DFT results

CsBiF4 [P21]
functional: rev-vdW-DF2
D_calc: 5.53 g/cm³

tetragonal Br2Cd3Se2 [P-4m2]
functional: r²SCAN+D4
CBM effective mass: 0.21 mₑ

tetragonal MgP2Zn [P4/mmm]
functional: r²SCAN, from the optical spectrum
plasma frequency of the conduction electrons: 6.58 eV

orthorhombic BrFHg [Pmmn]
functional: DFT (r2SCAN)
high-frequency dielectric constant: 4.03

monoclinic HfSe4Tl4 [C2/m]
functional: r²SCAN+rVV10
net magnetization: 0.0 μB/atom

tetragonal N2PRb [I-42d]
functional: DFT (r2SCAN)
D_calc: 4.59 g/cm³
formation energy with respect to competing phases: 31 meV per atom
energy of cohesion: 4.05 eV per atom

orthorhombic KPdRbTe2 [Pmmn]
functional: r²SCAN+rVV10
D_calc: 4.86 g/cm³
formation energy with respect to competing phases: 1 meV per atom
energy of cohesion: 3.17 eV per atom

rhombohedral Ba2IIr2 [R-3m], wavelength: 1550, thickness: 10
functional: DFT-PBE
b* (yellowness/blueness): -8
CIELAB chroma C*ab: 10
fraction of incident solar radiation absorbed by a flat surface: 62 %
T_vis (daylight, 10 nm thick film): 48 %
energy width of the hyperbolic regime: 0.22 eV
variation of reflectance R with polarisation at 1550 nm: 9 points

orthorhombic H2O3Ti [Ima2]
functional: r²SCAN+D4
D_calc: 3.14 g/cm³
formation energy with respect to competing phases: 61 meV per atom

rhombohedral F2HLi [R-3m]
functional: DFT (r2SCAN)
E_f: -2.5 eV per atom
experimental value: formation enthalpy = -225.22 kcal/mol (298 K)

tetragonal ClCrTe [I4_1md]
functional: r²SCAN+rVV10, averaged at 300 K
⟨mh*⟩: 1.34 mₑ

hexagonal CNTa2 [P6_3/mmc]
functional: DFT (r2SCAN)
D_calc: 14.51 g/cm³
formation energy with respect to competing phases: 116 meV per atom
energy of cohesion: 7.99 eV per atom
total DOS at the Fermi energy: 0.25 per eV per atom

BaNb2O5 [Pmma]
functional: DFT (r2SCAN)
E_f: -3.0 eV per atom

monoclinic Cl2SYZr [C2/m]
functional: DFT (r2SCAN)
theoretical Eg: 0.6 eV

tetragonal AuCdMg [I4mm]
functional: DFT-PBEsol
theoretical Eg: 0.0 eV

Ag2ZrCl6 [P-31m]
functional: DD-r²SCANH with spin-orbit coupling
minimum direct energy gap less the fundamental gap with the dielectric-dependent hybrid DD-r²SCANH: 0.16 eV

monoclinic C3ScTbW2 [Cm]
functional: PBEsol, Reuss's bound at 300 K
PBEsol Reuss bulk modulus KR at 300 K: 170 GPa

monoclinic Cs2SiTe3 [C2/m]
functional: r²SCAN+rVV10
E_f: -0.8 eV per atom

SiBr2Cl4 [C2]
functional: r²SCAN+rVV10
V/N: 32 A^3/atom

monoclinic Bi4Cl3F [Cm]
functional: r²SCAN+D4
D_calc: 6.49 g/cm³
formation energy with respect to competing phases: 100 meV per atom

rhombohedral Ag3BrCuI3 [R3m]
functional: DD-r²SCANH with spin-orbit coupling
theoretical Eg: 2.7 eV

trigonal AlNaP2Si [P3m1], temperature: 300
functional: Boltzmann equation in PET-MAD, on a structure that the potential relaxed and DFT didn't
isotropic average of the lattice thermal conductivity κl at 300 K from MLP-based BTE calculations: 7.39 W/m-K
lattice thermal conductivity (LTC) along the highest-LTC direction, MLFF-based BTE, 300 K: 10.09 W/m-K
lattice thermal conductivity along the least conductive direction at 300 K (BTE, machine-learned potential): 1.97 W/m-K
ratio of largest to smallest principal lattice thermal conductivity at 300 K from the phonon Boltzmann equation with a machine-learnt potential: 5.12
orientation-averaged phonon thermal conductivity at 300 K excluding phonon-isotope scattering (BTE with MLIP force constants): 7.41 W/m-K
avg. phonon linewidth/frequency (300 K, BTE, ML potential): 1.2 %

Cs4PbSe3 [Amm2]
functional: r²SCAN with spin-orbit coupling
fraction of the CBM spin texture along a single axis (r2SCAN): 82 %
r2SCAN VBM valley splitting: 0.000 meV

Pb2BrCl3 [P21/m]
functional: r²SCAN+rVV10
remark: without LO-TO splitting
highest Γ-point phonon frequency: 215 cm⁻¹

cubic Cs2F7Sb [Fm-3m]
functional: PBEsol, on the structure from r²SCAN, of the electrons alone, at long wavelengths
PBEsol refractive index: 1.770
birefringence at the GGA-PBEsol level: 0.000

tetragonal AlEr2Ge2 [P4/mbm]
functional: PBEsol, at 300 K with vibrations
vibrationally corrected PBEsol equilibrium volume at 300 K: 20.17 A^3/atom

PaAs2 [P4/nmm]
functional: DFT (r2SCAN)
V/N: 22 A^3/atom
experimental value: volume = 21.33 Å³/atom (diffraction)

cubic MgPt2Y [Fm-3m]
functional: DFT (r2SCAN)
net magnetization: 0.0 μB/atom

MgTiN2 [R-3m]
functional: r²SCAN, averaged at 300 K
⟨mh*⟩: 0.49 mₑ

triclinic BaF12Sb2 [P-1]
functional: HSE06+D3
net magnetization: 0.0 μB/atom

hexagonal N4NbSc2V [P-6m2]
functional: r²SCAN+rVV10
theoretical Eg: 0.0 eV

Hf2CBi [P63/mmc]
functional: DFT (r2SCAN)
intrinsic resistivity at 300 K: 19 μΩ·cm